Computed values

PBE gives the (010) facet of CoNiB2 (space group Pmc21, No. 26) (film 3.9 angstroms in thickness) a calculated energy band gap of 0.0 eV.
PET-OMAD-S (machine-learned potential) gives MoRuN2 (space group P63/mmc, No. 194) a G_H of 103.3 GPa, a Hill Young's modulus E_H of 279.8 GPa, an elastic stiffness constant C11 of 458.5 GPa, an elastic stiffness constant C12 of 235.6 GPa, an elastic stiffness constant C13 of 227.4 GPa and an elastic stiffness constant C33 of 613.0 GPa.
PBE+D3(BJ) gives Bi substituting for S (next to 3 Cd and 1 Hg) in Cd2Hg4S3Te3 (space group P3m1) (1 in 9) (remark: doubtful: it includes the strain energy of another functional's geometry) a substitution energy E_sub of 2.1 eV.
PBE predicts that a substitutional Te impurity at the S site (Te_S) in NbPbS2 (space group P63/mmc, No. 194) (substituted fraction x = 1/16) (remark: doubtful: it includes the strain energy of another functional's geometry) has a substitution energy E_sub of 1.6 eV.
PBEsol predicts that the (11-20) facet of SrAlSnH (space group P3m1, No. 156) (film 8.9 angstroms in thickness) has a CBM depth below vacuum of 3.6 eV.
PBEsol predicts that the (110) facet of tetragonal AgInSe2 (film 12.9 angstroms in thickness) has a VBM depth below vacuum of 5.5 eV.
PBEsol predicts that the (111) facet of L12 Pt3Fe (film 8.9 angstroms in thickness) (remark: not the ground state) has a spin polarization around the Fermi energy of -20.56 % and a largest local spin magnetic moment μ_spin of 3.201 μ_B.
GFN1-xTB (tight binding) predicts that HfGeSi4N8 (space group Pm, No. 6) (remark: doubtful) has a CBM effective mass of 6.88 mₑ.
PBE predicts that tetragonal InTe has an a-axis length of 8.593 Å, a c-axis length of 7.202 Å, a mass per unit volume of 6.056 g/cm3, an average nearest-neighbor distance ⟨d_NN⟩ of 3.039 Å and a mean interatomic distance between indium and its 4 nearest neighbouring atoms of 3.233 Å. Measurements on InTe (I4/mcm) find a = 8.444, c = 7.136 Å and a density of 6.29 g/cm³ (298 K).
PBE+D3(BJ) predicts that VOCl (space group Pmmn, No. 59) has an a-axis length of 3.323 Å, a b-axis lattice constant of 3.756 Å, a c-axis length of 7.750 Å, a mass per unit volume of 3.516 g/cm3, an average nearest-neighbor distance ⟨d_NN⟩ of 2.081 Å and a mean interlayer spacing ⟨d⟩ of 7.750 Å. In the lab, it shows a = 3.78, b = 3.3, c = 7.91 Å (orthorhombic layered oxyhalide (FeOCl type), on the paper's own axes) and a density of 3.44 g/cm³ (FeOCl type, 298 K, pycnometer).
PBE+D3(BJ) predicts that the (100) facet of AgLiS (space group Cmcm, No. 63) (film 6.8 angstroms in thickness) (remark: doubtful: it includes the strain energy of another functional's geometry) has a surface energy per unit area of 0.6 J/m².
r2SCAN gives GaBP2 (space group P-4m2) (remark: doubtful: the cell and its end members may not have kept one structure) a formation energy referenced to the F-43m phases of GaP and BP of 242.6 meV/atom.
PBE+D3(BJ) predicts that an atomically thin sheet of CdI2-type HfS2 (1 monolayer) has a CBM depth below vacuum of 5.1 eV.
PBE+D3(BJ) predicts that an atomically thin sheet of ordered W0.5Mo0.5Te2 (space group Pmn21, No. 31) (1 monolayer) has a formation energy per atom of 0.0 eV per atom.
PBE predicts that hexagonal close-packed Zn has a cell volume per atom of 15 Å^3/atom. In the lab, Zn (P63/mmc) shows a volume of 15.21 Å³/atom (diffraction).
PBE0@PBE gives the (11-20) facet of ordered Ga0.5Al0.5Sb (space group P3m1, No. 156) (film 6.6 angstroms in thickness) a CBM depth below vacuum of 4.0 eV.
rev-vdW-DF2 predicts that C (space group R-3m, No. 166) has a cell volume per atom of 9 Å^3/atom. In the lab, C (Fd-3m) shows a volume of 5.67 Å³/atom (diffraction).
r2SCAN+D3(BJ) predicts that a substitutional O impurity at the N site (O_N) in wurtzite BN (substituted fraction x = 1/18) (remark: doubtful: it includes the strain energy of another functional's geometry) has a substitution energy E_sub of 3.5 eV.
PBE gives the (110) facet of ordered Ti0.5Zr0.5C (space group P4/mmm, No. 123) (film 20.5 angstroms in thickness) a calculated energy band gap of 0.0 eV.
LDA predicts that the (11-20) facet of ordered Mg0.5Zn0.5O (space group R3m, No. 160) (film 6.5 angstroms in thickness) has a VBM depth below vacuum of 6.0 eV.
PBEsol gives a substitutional Ga impurity at the Sn site (Ga_Sn) (site 3 of 3) in ordered FeSn0.5Ge0.5 (space group P-6m2, No. 187) (dopant: Ga, 16.7%) a DOS near E_F (about ±0.4 eV) of 0.764 states/eV per atom, a spin polarization around the Fermi energy of -44.96 %, a net spin magnetic moment per cell of 18 μ_B and a largest local spin magnetic moment μ_spin of 1.578 μ_B.
PBEsol gives PbSiO3 (space group Pm-3m, No. 221) a cell volume per atom of 10 Å^3/atom. Measurements on PbSiO3 (P2/c) find a volume of 14.93 Å³/atom (diffraction).
PBEsol predicts that a substitutional As impurity at the Sb site (As_Sb) in half-Heusler NbCoSb (space group F-43m, No. 216) (substituted fraction x = 1/8) has a DOS near E_F (about ±0.4 eV) of 1.006 states/eV per atom, a spin polarization around the Fermi energy of 1.10 %, a net spin magnetic moment per cell of 0.582 μ_B and a largest local spin magnetic moment μ_spin of 0.174 μ_B.
MACE-MPA-0 (machine-learned potential) gives a substitutional Ga impurity at the Si site (Ga_Si) in β-Y2Si2O7 (space group C2/m, No. 12) (substituted fraction x = 1/6) a substitution energy E_sub of 4.4 eV.
PBE+D3(BJ) predicts that a substitutional Bi impurity at the Sn site (Bi_Sn) in TaSn2Se6 (space group P-3m1, No. 164) (substituted fraction x = 1/8) has a substitution energy E_sub of 1.0 eV.
HSE06 gives the (001) facet of epsilon-FeSi (film 6.6 angstroms in thickness) a net magnetic moment μ of 0.9 μB per atom.
revPBE predicts that the (11-20) facet of CuPt-ordered InP0.5As0.5 (space group R3m, No. 160) (film 6.3 angstroms in thickness) (remark: doubtful: it includes the strain energy of another functional's geometry) has a surface energy per unit area of 0.4 J/m².
PET-MAD-S 1.6 (machine-learned potential) gives K2HgAs (space group P63/mmc) a formation energy per atom of -0.4 eV per atom.
PBE predicts that ordered In0.5Ga0.5Se (space group I4/mcm, No. 140) has a calculated energy band gap of 0.0 eV.
PBE gives a substitutional Ge impurity at the As site (Ge_As) in Al3N2As (space group Cm, No. 8) (substituted fraction x = 1/5) a DOS near E_F (about ±0.4 eV) of 0.085 states/eV per atom.
r2SCAN+rVV10 gives the (11-20) facet of Al2CO (space group P-6m2, No. 187) (film 5.2 angstroms in thickness) (remark: doubtful: it includes the strain energy of another functional's geometry) a surface energy per unit area of 1.6 J/m².
LDA predicts that the (11-20) facet of SrTiNi2Sb2 (space group R3m, No. 160) (film 4.3 angstroms in thickness) (remark: doubtful: it includes the strain energy of another functional's geometry) has a surface energy per unit area of 1.4 J/m².